Computed values

CsCl-type MgEr was studied in MACE-MPA-0 (machine-learned potential), where its atomic volume equals 26.7 A^3/atom. Experimentally, it has a volume of 26.54 Å³/atom (diffraction). Within r²SCAN+rVV10, LiCuCl2 [P4/mmm, no. 123] is found to have a hole conductivity effective mass (directional harmonic mean) of 0.940 mₑ. Within PBEsol, La2MnAlO6 [P4/mmm, no. 123] (at 10 GPa) is found to have an atomic volume of 10.6 A^3/atom. Within MACE-MPA-0 (machine-learned potential), Hf3P2S3 [P-62m, no. 189] is found to have an enthalpy of formation of -1.14 eV atom⁻¹. Within r2SCAN, NbZr5N6 [C2/m, no. 12] (remark: doubtful: it includes the strain energy of another functional's geometry) is found to have an enthalpy of formation of -1.86 eV atom⁻¹. Within PET-MAD-S 1.6 (machine-learned potential), MgCu3S3Se [Pm, no. 6] is found to have a wavenumber of the lowest-lying optical phonon at the Brillouin zone centre (negative if imaginary) of 64.36 cm^-1. Within PBEsol, TiSiO4 [P2, no. 3] (-3.6% uniaxial strain along [010], other dimensions held) (remark: doubtful) is found to have a conduction-band effective mass of 1.78 mₑ. Co2Ni [Cm] (+1% uniaxial strain along [001]) was studied in vdW-DF-cx, where its electronic DOS in a window of about ±0.2 eV centered on the Fermi energy equals 0.968 states/eV per atom, its spin polarization ratio near the Fermi energy equals -68.34 % and its largest local magnetic moment (spin contribution) equals 1.620 μB.